Calculated properties

lambda-Ta2O5 | r2SCAN+rVV10 (remark: without LO-TO splitting) | highest zone-center phonon 881 cm⁻¹
rhombohedral BaTiO3 | HSE (remark: without LO-TO splitting) | highest zone-center phonon 560 cm⁻¹; vs experiment: highest zone-centre phonon = 522 cm⁻¹ (single crystal, Raman scattering)
K2 Nb1 O6 Sb1 (I4/mmm) | r²SCAN (remark: without LO-TO splitting) | highest zone-center phonon 864 cm⁻¹
K1 O2 Sb1 (C2/c) | HSE (remark: without LO-TO splitting) | highest zone-center phonon 631 cm⁻¹